## tetragonal Mn2PdZn (P4/mmm, tetragonal)
SevenNet-0 (machine-learned potential) results
bulk modulus B_0: 98 GPa

## orthorhombic ordered Ba0.5Sr0.5RuO3 (Amm2, orthorhombic), +1.2% biaxial strain in the (001) plane
revTPSS results
DOS within ~0.2 eV of E_F: 0.592 states/eV per atom

## trigonal CSi7 (P3m1, trigonal), at 3 GPa
PBEsol results
mean atomic volume: 16.9 Å³/atom

## Fe6SnGe2Si3 (P3m1)
PBEsol results
DOS within ~0.4 eV of E_F: 0.870 states/eV per atom
degree of spin polarisation around E_F: -60.71 %
maximum local spin moment: 1.150 Bohr magnetons

## ilmenite-type MgO3Si
r2SCAN results
remark: doubtful: it includes the strain energy of another functional's geometry
enthalpy of formation: -3.01 eV atom⁻¹
experiment: formation enthalpy = -1509 kJ/mol (akimotoite, 298 K)

## monoclinic Ga2NbO8Sb (Cm, monoclinic)
PBEsol results
enthalpy of formation: -1.96 eV atom⁻¹

## trigonal S2Se2SnZr (P3m1, trigonal)
GW (G0W0 from LDA) results
calculated electronic band gap: 0.42 eV

## BiSbSe3, two-dimensional structure
HSE06@PBE results
remark: doubtful
E_vac − E_VBM: 6.05 eV

## rhombohedral ordered Ge0.6Si0.4 (R3m, rhombohedral), -0.8% biaxial strain in the (0001) plane
PBE results
effective mass of electrons: 0.26 m0

## monoclinic C2I2SrZr (Cm, monoclinic), +0.8% biaxial strain in the (001) plane
PBE+D3(BJ) results
calculated electronic band gap: 0.00 eV

## 2H-GaSb, -2.4% uniaxial strain along [11-20]
PBEsol results
frequency of the lowest Γ-point optical mode (negative values denote imaginary frequencies): 34.90 1/cm

## AsAl2BN4 (Cm), at 6 GPa
PBEsol results
calculated electronic band gap: 0.67 eV

## rhombohedral Co2NiPd2 (R3m, rhombohedral)
EAM (force field) results
remark: without LO-TO splitting
maximum zone-center phonon frequency (no LO-TO splitting): 289 1/cm

## Ca2Mn2SiGe3 (Immm)
PBE results
a-axis length: 4.507 angstrom
b-axis length: 8.917 angstrom
lattice parameter c: 15.66 angstrom

## rhombohedral HgPSe2 (R-3m, rhombohedral)
WC results
DOS within ~0.2 eV of E_F: 0.448 states/eV per atom
mean Fermi velocity ⟨v_F⟩: 7.562 10⁵ m/s

## wurtzite BP (P63mc, hexagonal), -2% biaxial strain in the (0001) plane
PBEsol+D3(BJ) results
one-third of the trace of the high-frequency dielectric tensor: 9.340
experiment: unstrained BP (F-43m): electronic permittivity = 7.8 (300 K)

## pyrochlore La2Ti2O7 (Fd-3m), +3% uniaxial strain along [110]
PBE results
crystal density: 5.527 g cm⁻³
average nearest-neighbor distance: 2.076 angstrom
distance from titanium to the closest atom in its first coordination shell: 1.988 angstrom
maximum distance from Ti to its first-shell neighbors: 2.060 angstrom
mean strain normal to the load axis: -0.817 %
experiment: unstrained La2Ti2O7 (monoclinic layered perovskite, P21): density = 5.78 g/cm³ (theoretical density from unit cell)

## trigonal ordered CdS0.25Se0.5Te0.25 (P3m1, trigonal), -0.5% biaxial strain in the (0001) plane
r2SCAN results
out-of-plane strain normal to (0001): 0.453 %

## cubic Co4TaV (F-43m, cubic), -1.2% uniaxial strain along [001]
PBEsol results
mean atomic volume: 11.6 Å³/atom

## Ba2LiGaO4 (P4/mmm)
SevenNet-0 (machine-learned potential) results
mean atomic volume: 16.5 Å³/atom

## tetragonal O8Si3Zr (P-4m2, tetragonal), at 6 GPa
PBE results
a-axis length: 5.390 angstrom
lattice parameter c: 7.967 angstrom
crystal density: 2.178 g cm⁻³
average nearest-neighbor distance: 1.626 angstrom
mean Zr-site bond distance (CN = 4): 1.909 angstrom

## rhombohedral F12K2Ni3Zr (R-3m, rhombohedral)
r2SCAN results
maximum local spin moment: 1.760 Bohr magnetons

## cubic ordered AlAs0.75P0.25 (P-43m, cubic)
r2SCAN results
frequency of the lowest Γ-point optical mode (negative values denote imaginary frequencies): 109.1 1/cm

## B20 NiSi (P213, cubic)
PBEsol results
bulk modulus B_0: 201 GPa
experiment: bulk modulus = 161 GPa (powder, diamond anvil cell XRD at room temperature)